First-principles data

CdZn$_{2}$SeTe$_{2}$ (I$\bar{4}$m2, tetragonal) by DFT-PBE => hole mass (harmonic mean over directions) 0.161 m_e
LiF, pressurized to 12 GPa by WC (remark: doubtful) => hole mass (harmonic mean over directions) 2.219 m_e
2H-SnS$_{2}$, biaxially strained by -0.5% in the (0001) plane by PBE+D3 => hole mass (harmonic mean over directions) 1.472 m_e, energy relative to the unstrained cell 0.552 meV/atom, mean in-plane stress, positive in tension -0.751 GPa
AlN, uniaxial [11$\bar{2}$0] strain of +3%, laterally clamped by DFT-PBE => hole mass (harmonic mean over directions) 0.639 m_e, energy relative to the unstrained cell 10.52 meV/atom, uniaxial stress, positive in tension 10.48 GPa
TiPdGe (F$\bar{4}$3m, cubic) by WC => hole mass (harmonic mean over directions) 0.834 m_e
ZnGa$_{2}$Se$_{4}$ (I$\bar{4}$, tetragonal), at the lattice parameters of ZnGa$_{2}$S$_{4}$ by PBE+D4 => hole mass (harmonic mean over directions) 0.234 m_e
RbN$_{3}$ (P4/mmm, tetragonal), pressurized to 12 GPa by DFT (r2SCAN) (remark: doubtful) => hole mass (harmonic mean over directions) 1.511 m_e
layered CoLiO₂, at 10 GPa by DFT (LDA) (remark: doubtful) => hole mass (harmonic mean over directions) 3.147 m_e
clausthalite (PbSe), +4.5% strain applied along the [001] axis by SCAN => hole mass (harmonic mean over directions) 0.136 m_e, energy relative to the unstrained cell 19.86 meV/atom, uniaxial stress, positive in tension 4.430 GPa; vs experiment: unstrained PbSe (Fm-3m): hole mass = 0.34 m_e (300 K)
half-Heusler HfPtGe (F-43m), +2.4% uniaxial strain along [001] by DFT (r2SCAN) => hole mass (harmonic mean over directions) 0.297 m_e, energy relative to the unstrained cell 4.388 meV/atom, uniaxial stress, positive in tension 3.058 GPa
CaO, +0.8% strain applied along the [111] axis by DFT-PBE => hole mass (harmonic mean over directions) 0.867 m_e, energy relative to the unstrained cell 0.483 meV/atom, uniaxial stress, positive in tension 1.473 GPa
wurtzite CdS (P63mc) by DFT-PBEsol => hole mass (harmonic mean over directions) 0.317 m_e, shear modulus (Hill average) 17.31 GPa, Young's modulus (Hill average) 47.49 GPa, elastic constant C11 86.07 GPa, elastic constant C12 52.78 GPa; vs experiment: hole mass = 0.8 m_e (300 K), shear modulus = 15 GPa, Young's modulus = 45 GPa, C11 = 90.7 GPa, C12 = 50.4 GPa (single crystal, 298 K)
3C-SiC (F-43m), -2% uniaxial strain along [110] by PBE+D3(BJ) (remark: doubtful) => hole mass (harmonic mean over directions) 0.521 m_e; vs experiment: unstrained SiC (3C, F-43m): hole mass = 0.45 m_e
zincblende BP (F$\bar{4}$3m, cubic), biaxially strained by +1.5% in the (110) plane by DFT-PBEsol => hole mass (harmonic mean over directions) 0.282 m_e, shear modulus (Hill average) 157.2 GPa, Young's modulus (Hill average) 351.4 GPa, energy relative to the unstrained cell 6.892 meV/atom, mean in-plane stress, positive in tension 6.278 GPa; vs experiment: unstrained BP (F-43m): shear modulus = 157 GPa (polycrystal, derived from nanoindentation modulus and X-ray bulk modulus), Young's modulus = 324 GPa
B$_{2}$NP (P3m1, trigonal), biaxially strained by +0.75% in the (0001) plane by GFN1-xTB (tight binding) => hole mass (harmonic mean over directions) 0.366 m_e, energy relative to the unstrained cell 1.537 meV/atom, mean in-plane stress, positive in tension 3.581 GPa
B3 BeTe by PW91 => hole mass (harmonic mean over directions) 0.282 m_e